According to DFT-PBE, In2N5Sc2Y in #71 ((001)-plane biaxial strain: -0.8%) has a longest N bond length in the first coordination shell of 2.406 angstrom and a strain perpendicular to the (001) plane of 0.450 %.

Experimentally, unstrained FeCl2 (R-3m) has a saturation moment per atom of 1.467 μB (single crystal, in a saturating field, 4.2 K, saturation magnetisation above the metamagnetic transition). According to HSEsol, FeCl2 in C2/m (on the lattice of MnCl2) has a net magnetic moment μ of 0.00 μB/atom.

When unstrained Ba2MgO6W (Fm-3m) is measured, the volume is 13.35 Å³/atom (diffraction). According to optB88-vdW, double perovskite Ba2MgO6W in #225 ((001)-plane biaxial strain: +1.6%) has an average volume per atom of 13.9 Å^3/atom.

At the DFT-r2SCAN level, GeO6SiTi in #3 (under uniaxial strain of -1.2% in the [001] direction) shows a hole conductivity effective mass (directional harmonic mean) of 2.466 m_0, a strain energy Es of 0.583 meV/atom and an axial stress under uniaxial loading (tensile positive) of -0.918 GPa.

At the DFT-PBE level, Ti7Ru3Al4 in P4mm shows an enthalpy of formation of -0.49 eV per atom.

According to DFT-PBE, BiNaO6Ti2 in #35 (at 4 GPa) (remark: doubtful: it includes the strain energy of another functional's geometry) has a H − H(P4mm) of 0.070 meV/atom.

According to DFT-PBE, C2NbV in #187 ((0001)-plane biaxial strain: -4.5%) has a net magnetic moment μ of 0.11 μB/atom.

At the SevenNet-l3i5 (machine-learned potential) level, BaSrCuO3 in Imm2 shows an E − E(C2/m order, 56% unlike pairs) of 6.296 meV/atom.

According to HSE06@PBE, HfO6Sr2Zr in #53 has a calculated smallest valence-to-conduction band gap at the same k-point of 5.553 eV.

At the DFT-r2SCAN level, C11b Ni2Ta shows an electronic density of states near the Fermi level (within about 0.2 eV) of 0.394 states/eV per atom and a Fermi-surface average of vF of 4.526 10⁵ m/s.

According to DFT-r2SCAN, BiSb3Se2Te4 in #44 (at 1 GPa) has a longest Se bond length in the first coordination shell of 3.168 angstrom and a dilatation ΔV/V of -2.522 %.

According to DFT-PBE, Mo3O12W in #6 has a calculated bandgap of 1.38 eV.

At the PET-OMat-S (machine-learned potential) level, Ge3Ru4Si in #146 (remark: without LO-TO splitting) shows a highest optical phonon frequency at Γ of 396 1/cm.

When unstrained O2Ti (rutile, P42/mnm) is measured, the highest zone-centre phonon is 826 cm⁻¹ (Raman-active B2g mode). According to DFT (LDA), rutile O2Ti in #136 (+1% equibiaxial strain in (001), other strain components zero) (remark: without LO-TO splitting) has a highest optical phonon frequency at Γ of 799 1/cm.

Experimentally, unstrained CuO (monoclinic (tenorite), C2/c) has a highest zone-centre phonon of 625 cm⁻¹ (powder, 300 K, Raman spectroscopy). At the DFT-PBE level, CuO in P42/mmc (on the lattice of AgO) (remark: without LO-TO splitting) shows a highest optical phonon frequency at Γ of 322 1/cm.

According to r2SCAN+rVV10, Td-Te2W (under uniaxial strain of +2% in the [010] direction) has an electronic density of states near the Fermi level (within about 0.4 eV) of 0.252 states/eV per atom.

At the DFT-r2SCAN level, scheelite-type LuO4V in #88 shows a hole conductivity effective mass (directional harmonic mean) of 2.095 m_0.

According to PET-OMAD-S (machine-learned potential), AuCu6InS4 in #148 ((10-10)-plane biaxial strain: -0.5%) (remark: doubtful: the cells may differ in a second way, such as a distortion that only some of them made, so their differences needn't come from the stated change) has an average volume per atom of 15.5 Å^3/atom.

According to DFT-PBEsol, Al2As2Ga3Sb3 in #44 has an enthalpy of formation of -0.19 eV per atom.

At the DFT-PBE level, AlAs3GaIn in #156 (shear strain of +3.6% between the [0001] and [11-20] directions) shows a strain energy Es of 3.063 meV/atom and a stress in shear of 1.056 GPa.

At the PET-OMat-S (machine-learned potential) level, GeN2OSi in #8 ((001)-plane biaxial strain: +1.5%) shows a strain energy Es of 4.704 meV/atom and a mean in-plane normal stress in the tension-positive convention of 4.152 GPa.

According to vdW-DF-C09, D022 Al3Ta (ε = +2% along [001], all other strain components zero) has an electronic density of states near the Fermi level (within about 0.2 eV) of 0.165 states/eV per atom, a Fermi-surface average of vF of 3.484 10⁵ m/s, a strain energy Es of 5.443 meV/atom and an axial stress under uniaxial loading (tensile positive) of 5.335 GPa.

According to rigid-ion Morse (force field), O4SiSn in #119 (remark: without LO-TO splitting) has a highest optical phonon frequency at Γ of 874 1/cm.

At the GW (G₀W₀@PBE) level, SSe3W2 in #156 ((0001)-plane biaxial strain: -0.75%) (remark: doubtful) shows a calculated smallest valence-to-conduction band gap at the same k-point of 1.879 eV.

At the MACE-MPA-0 (machine-learned potential) level, Ba3PbSn4O12 in Pmm2 shows an average volume per atom of 14.5 Å^3/atom.

According to DFT-PBE, AlO3Y in #155 (under uniaxial strain of -1.2% in the [1-100] direction) (remark: doubtful) has a hole conductivity effective mass (directional harmonic mean) of 1.680 m_0.

At the DFT-PBE level, Fe5Ni5Y2 in #38 ((001)-plane biaxial strain: +1%) shows an average volume per atom of 14.3 Å^3/atom.

According to PET-MAD-S 1.6 (machine-learned potential), GeMoSi3Ti3 in #6 has a lowest ω_opt(Γ) (< 0 if imaginary) of 118.2 1/cm.

At the DFT-PBE level, CoNi9Pt2 in #123 shows an electronic density of states near the Fermi level (within about 0.4 eV) of 1.471 states/eV per atom, a spin polarization near the Fermi level of -60.91 % and a maximum local spin moment of 1.851 μB.

At the MACE-MPA-0 (machine-learned potential) level, BiO3Ti in #160 shows an arithmetic mean of the Voigt and Reuss shear moduli of 47.22 GPa, a Young's modulus (Voigt–Reuss–Hill average) of 123.5 GPa, a second-order elastic constant C11 of 179.7 GPa, a second-order elastic constant C12 of 78.82 GPa, a second-order elastic constant C13 of 74.23 GPa and a second-order elastic constant C33 of 156.1 GPa.

According to DFT-r2SCAN, Al2AsP in #115 (at the lattice parameters of Ga2PAs) (remark: without LO-TO splitting) has a highest optical phonon frequency at Γ of 453 1/cm.

According to DFT (LDA), GeSiTi2 in #187 ((11-20)-plane biaxial strain: +1%) has a Fermi-surface average of vF of 2.896 10⁵ m/s, a strain energy Es of 1.043 meV/atom and a mean in-plane normal stress in the tension-positive convention of 1.207 GPa.